- RbRuS$_2$ (C2/c), (110) surface: r²SCAN E$_{surf}$ 0.20 J/m2
- La$_3$Sn$_4$ (Cmcm), (010) surface: r²SCAN E$_{vac}$ − E$_F$ 3.19 eV
- chalcopyrite silver gallium selenide: HSE06+D3 computed bandgap energy 1.52 eV [lab value: band gap = 1.8 eV (powder, optical band gap)]
- Th (thorium) (Fm$\bar{3}$m): r²SCAN mean atomic volume 32.0 A^3/atom [lab value: volume = 32.86 Å³/atom (diffraction)]